compound; symmetry; case; method; remark; result; observed
Bi2ZrSb; Cmc21, #36; -; AM05; -; density of states within about 0.2 eV of the Fermi level 0.495 states/eV per atom; -
Ru5Ti2; R-3m, #166; -; DFT-r2SCAN; -; volume 14.4 Å³ per atom; -
Pd4Ti3Si4; Immm, #71; -; DFT-HSE06; -; volume 14.8 Å³ per atom; -
La6C2InSb; Fm-3m, #225; -; mBEEF; -; density of states within about 0.2 eV of the Fermi level 0.471 states/eV per atom; -
CsSiH; P21/m, #11; -; PET-MAD-S 1.6 (machine-learned potential); -; lowest optical phonon at the zone centre (negative if imaginary) 48.40 cm⁻¹; -
CoNiZnO4; Imma; at 2.5 GPa; DFT-PBEsol; -; volume 9.4 Å³ per atom; -
MoAl2O6; P-31m, #162; -; DFT-PBEsol; without LO-TO splitting; highest zone-center phonon frequency 831 cm⁻¹; -
La2Cu2AlInGa4; Pmm2; on the lattice of La2Au2AlInGa4; DFT-PBEsol; -; elastic Debye temperature 299.0 K; -
Ga4Mn; Im-3m, #229; (110)-plane biaxial strain: +2%, cell clamped out of plane; DFT-PBEsol; not the ground state; "density of states within about 0.2 eV of the Fermi level 0.445 states/eV per atom; spin polarisation near the Fermi level 47.90 %; largest spin moment on one atom 0.644 μB; magnetocrystalline anisotropy (positive for an easy axis) 0.002 meV/atom; magnetocrystalline anisotropy per volume (positive for an easy axis) 0.015 MJ/m³; orbital moment of the most magnetic element -0.007 μB"; Ga4Mn (Im-3m): ordered moment = 0.8 μB (for Mn, at 1.5 K, by neutron powder diffraction, on a polycrystal)
ZnCd3S3Te; P3m1, #156; at 1 GPa; DFT-HSE06; -; calculated band gap 0.64 eV; -
Mg5Y; P4/mmm; -; PET-MAD-S 1.6 (machine-learned potential); -; volume 24.3 Å³ per atom; -
NbW7; P4/mmm; at 12 GPa; HISS+SOC; -; calculated band gap 0.00 eV; -
CrPt2Ag; P4/mmm; -; BEEF-vdW; -; volume 15.7 Å³ per atom; -
V2Zn3O8; R-3m, #166; under biaxial strain of -1% in the (0001) plane; GLLB-SC; -; calculated smallest direct gap 4.589 eV; unstrained V2Zn3O8 (Cmce): band gap = 2.96 eV (powder, UV-vis absorption edge with integrating sphere)
IBr3; P-1; at 2 GPa; HSE06+D3; -; "lattice constant a 5.501 Å; lattice constant b 5.909 Å; lattice constant c 8.488 Å; density 4.808 g/cm³; mean distance to the nearest neighbour 2.593 Å; shortest distance from I to its first shell of neighbours 2.503 Å"; -
Ag3AsS4; Pmn21, #31; at 2 GPa; DFT-PBEsol; -; mean electron effective mass 0.16 electron masses; -
Ca2Sr2Sb2Se; I4/mmm, #139; -; DFT (LDA); -; volume 32.5 Å³ per atom; -
GaAl6P4As3; R3m, #160; -; PET-OMAD-S (machine-learned potential); without LO-TO splitting; highest zone-center phonon frequency 452 cm⁻¹; -
Ti2Co3Si; P-3m1, #164; -; DFT (LDA); -; "density of states within about 0.2 eV of the Fermi level 1.142 states/eV per atom; spin polarisation near the Fermi level -5.91 %; largest spin moment on one atom 0.411 μB"; -
Cr2Co3Sn2; R3m; -; BEEF-vdW; -; "density of states within about 0.2 eV of the Fermi level 1.040 states/eV per atom; spin polarisation near the Fermi level 87.87 %; largest spin moment on one atom 2.518 μB"; -
FeRh2Nb; P4/mmm, #123; -; rVV10; -; volume 15.1 Å³ per atom; -
Al3CrCd2O8; R-3m, #166; -; PBEsol0; -; largest spin moment on one atom 2.900 μB; -
A15 V3Au; Pm-3n; -; AM05; -; density of states within about 0.2 eV of the Fermi level 1.760 states/eV per atom; -
SnMgF6; P-31c, #163; -; SCAN; doubtful: it includes the strain energy of another functional's geometry; formation energy -3.15 eV per atom; -
Ti2BiScBa2O9; Cmmm, #65; -; DFT-PBEsol; doubtful; mean electron effective mass 0.67 electron masses; -
WGe2; I4/mmm, #139; under biaxial strain of +3.6% in the (001) plane; DFT-HSE06; -; volume 15.8 Å³ per atom; -
Ta2Nb4As3Bi3; Cm, #8; under biaxial strain of +3% in the (100) plane; DFT-r2SCAN; -; "density of states within about 0.4 eV of the Fermi level 0.413 states/eV per atom; energy relative to the unstrained cell 26.39 meV/atom; mean in-plane stress, positive in tension 6.763 GPa"; -
Zr6Hf2ON; Fm-3m, #225; uniaxially strained by -0.5% along [110]; DFT-r2SCAN; -; "density 8.300 g/cm³; mean distance to the nearest neighbour 2.446 Å; shortest distance from N to its first shell of neighbours 2.253 Å; longest distance from N to its first shell of neighbours 2.262 Å; mean transverse strain 0.130 %"; -
wurtzite LiBr; P63mc, #186; at 3 GPa; optB88-vdW; -; volume 22.8 Å³ per atom; LiBr (Fm-3m) at ambient pressure: volume = 20.81 Å³/atom (diffraction)
PuSi3; P4/mmm, #123; -; MACE-MPA-0 (machine-learned potential); -; formation energy -0.40 eV per atom; -
Ni5Na2Ge4O14; P-1, #2; -; DFT-r2SCAN; -; net magnetic moment 0.08 μB per atom; -
tetragonal CaTiO3; I4/mcm; -1.5% uniaxial strain along [110]; DFT-HSE06; -; "lattice constant a 5.321 Å; lattice constant c 7.780 Å; density 4.099 g/cm³; mean distance to the nearest neighbour 2.029 Å; shortest distance from Ca to its first shell of neighbours 2.422 Å; longest distance from Ca to its first shell of neighbours 2.661 Å"; "unstrained CaTiO3 (I4/mcm): a = 5.498, c = 7.783 Å (298 K, diffraction); unstrained CaTiO3 (orthorhombic phase II, Pnma): density = 4.1 g/cm³ (298 K)"